Simulation summary

Calculations on Ge3Pb6C (space group R3m) with r²SCAN yield a density of electronic states g(E) within roughly 0.2 eV on either side of the Fermi level of 0.232 states/eV per atom.
With HISS, we obtain for LaPt (space group P6_3/mmc) a density of electronic states g(E) within roughly 0.2 eV on either side of the Fermi level of 0.456 states/eV per atom, a Fermi velocity averaged over the Fermi surface of 6.733 10⁵ m/s, a modulus of rigidity (Hill average) of 22.47 GPa, a Hill Young's modulus EH of 62.11 GPa, an elastic modulus C11 of 121.6 GPa and an elastic modulus C12 of 87.51 GPa.
With HSE, we obtain for Au2Pb5 (space group R-3m) a density of electronic states g(E) within roughly 0.2 eV on either side of the Fermi level of 0.434 states/eV per atom.
With DFT-LDA, we obtain for Pd2CoSn4 (space group C2/m) a density of electronic states g(E) within roughly 0.2 eV on either side of the Fermi level of 0.489 states/eV per atom.
Calculations on TaNbPd3 (space group P4mm) with OFR2 yield a density of electronic states g(E) within roughly 0.2 eV on either side of the Fermi level of 0.662 states/eV per atom.
With TM, we obtain for Ca2Fe2Ge2C (space group C2/m) a density of electronic states g(E) within roughly 0.2 eV on either side of the Fermi level of 0.458 states/eV per atom.
Calculations on PdPt3GeSi3 (space group R3) (on the lattice of PdNi3GeSi3) with GGA-PBEsol yield a density of electronic states g(E) within roughly 0.2 eV on either side of the Fermi level of 0.344 states/eV per atom.
Calculations on Mn3Sn (space group P6_3/mmc) (at 4 gigapascals) with r²SCAN yield a density of electronic states g(E) within roughly 0.2 eV on either side of the Fermi level of 0.733 states/eV per atom, a degree of spin polarisation around EF of -44.88 % and a largest atomic spin magnetic moment of 3.703 μ_B. In experiments on Mn3Sn (P63/mmc) at ambient pressure, the ordered moment is 3 μB (for Mn, by neutron diffraction).
With r2SCAN-L, we obtain for Ti2TaW6 (space group C2/m) a density of electronic states g(E) within roughly 0.2 eV on either side of the Fermi level of 0.854 states/eV per atom.
Calculations on La3IrNi2Pb3 (space group P-62m) with BLYP yield a density of electronic states g(E) within roughly 0.2 eV on either side of the Fermi level of 0.514 states/eV per atom.
With r²SCAN, we obtain for V2Rh (space group I4/mmm) a density of electronic states g(E) within roughly 0.2 eV on either side of the Fermi level of 1.439 states/eV per atom and a Fermi velocity averaged over the Fermi surface of 2.833 10⁵ m/s.
With v2-sregTM, we obtain for Ag5Li3 (space group P4/mmm) (+0.5% (110) biaxial strain) a density of electronic states g(E) within roughly 0.2 eV on either side of the Fermi level of 0.345 states/eV per atom.
Calculations on TaSe2 (tantalum(IV) selenide) (space group R-3m) (uniaxial strain ∥ [1-100]: +2.4%, transverse dimensions constant) with rev-vdW-DF2 yield a density of electronic states g(E) within roughly 0.2 eV on either side of the Fermi level of 0.577 states/eV per atom, a Fermi velocity averaged over the Fermi surface of 4.719 10⁵ m/s, a strain energy of 4.765 meV atom⁻¹ and a uniaxial stress (tension positive) of 2.815 GPa.
Calculations on SrLi2Pd (space group Cmcm) (at the lattice parameters of SrMg2Pd) with r²SCAN yield a density of electronic states g(E) within roughly 0.2 eV on either side of the Fermi level of 0.365 states/eV per atom.
Calculations on Cr2AsTe6 (space group P-31m) with GGA-PBEsol yield a density of electronic states g(E) within roughly 0.2 eV on either side of the Fermi level of 0.549 states/eV per atom, a degree of spin polarisation around EF of -5.70 %, a largest atomic spin magnetic moment of 2.545 μ_B, a MAE (positive for easy axis) of -0.178 meV atom⁻¹, a Ku of -1.131 MJ/m³ and an orbital magnetic moment of the most magnetic element of 0.012 μ_B.
With r²SCAN, we obtain for SiC (carborundum) (space group P-4m2) a density of electronic states g(E) within roughly 0.2 eV on either side of the Fermi level of 0.220 states/eV per atom.